DFT results

[SevenNet-l3i5 (machine-learned potential)] PdAu (R-3m, rhombohedral): volume = 16.8 Å³ per atom
[PET-MAD-S 1.6 (machine-learned potential)] WNbSi (Pmmn) (remark: doubtful: it relaxed to a cell whose proportions differ from the given one's by over 8%): formation energy = -0.40 eV per atom
[SevenNet-0 (machine-learned potential)] Cr2AlB (P63/mmc, hexagonal), under uniaxial strain of -0.8% in the [11-20] direction: energy relative to the unstrained cell = 0.273 meV/atom, uniaxial stress, positive in tension = -1.026 GPa
[HISS] cubic germanium telluride (Fm-3m, cubic): calculated band gap = 0.55 eV [experiment: GeTe (distorted rock salt, R3m): band gap = 0.6 eV]
[DFT-PBEsol] Rb2MgHgF6 (Fm-3m, cubic): mean electron effective mass = 0.56 electron masses
[revPBE0] CuAuCdSiTe4 (I-4, tetragonal): calculated smallest direct gap = 1.527 eV
[DFT-r2SCAN] LaNi2As2 (P-3m1, trigonal): volume = 18.9 Å³ per atom
[DFT-HSE06] BaCaBiTaO6 (Cm, monoclinic), constrained to the BaSrBiTaO6 lattice: calculated band gap = 3.90 eV
[HISS] In3AlSbPAs2 (Cm): mean electron effective mass = 0.09 electron masses
[DFT-PBEsol] CdHgZn4Te6 (P3m1) (remark: without LO-TO splitting): highest zone-center phonon frequency = 194 cm⁻¹
[DFT-HSE06] Ti2Cr (Cmcm), -1% biaxial strain in the (001) plane: density of states within about 0.2 eV of the Fermi level = 0.835 states/eV per atom, energy relative to the unstrained cell = 2.486 meV/atom, mean in-plane stress, positive in tension = -2.721 GPa
[AM05] Sr2Zn4AlInSi2 (C2): density of states within about 0.4 eV of the Fermi level = 0.239 states/eV per atom
[rVV10] BiSb3Se6 (Cm): shear modulus (Hill average) = 14.56 GPa, Young's modulus (Hill average) = 38.25 GPa, Poisson's ratio (Hill average) = 0.314
[DFT (LDA)] TaMnIr2 (I-4m2, tetragonal) (remark: not the ground state): density of states within about 0.2 eV of the Fermi level = 0.878 states/eV per atom, mean Fermi velocity = 2.884 10⁵ m/s, spin polarisation near the Fermi level = 11.94 %, largest spin moment on one atom = 2.337 μB
[DFT-r2SCAN] Ba2MgSb2 (P-3m1, trigonal): formation energy = -0.82 eV per atom
[PBEsol+SOC] FrPdH2 (Cmcm, orthorhombic): density of states within about 0.4 eV of the Fermi level = 0.140 states/eV per atom